Simulation summary

CsCl-type RuSi (Pm-3m), -1% biaxial strain in the (001) plane / optB88-vdW / computed band gap: 0.00 eV; vs experiment: unstrained RuSi (P213): band gap 0.26 eV (electrical transport)
SnZnO2 (P3m1) / DFT-PBEsol / lowest optical phonon at the zone centre (negative if imaginary): 52.54 cm⁻¹